According to HSEsol, ordered MgZr0.5Ti0.5O3 (Pmm2) has a calculated band gap of 3.98 eV.
According to hybrid DFT (HSE06), Ag2S (Cmcm) (relaxed from P21/c) has a calculated band gap of 2.26 eV. Experiment gives Ag2S (P21/c) a band gap of 0.92 eV (powder, diffuse reflectance spectroscopy).
According to HSE06@PBE, ordered Sn0.25Si0.75C (P-43m) has a calculated band gap of 2.48 eV.
At the DFT (PBEsol) level, ordered CuGa0.5Al0.5Te2 (I-4) (ε_biax = +1% in the (001) plane) shows a calculated band gap of 0.60 eV. When CuGa0.5Al0.5Te2 (alloy, I-42d) is measured, the band gap is 1.45 eV (nanostructure).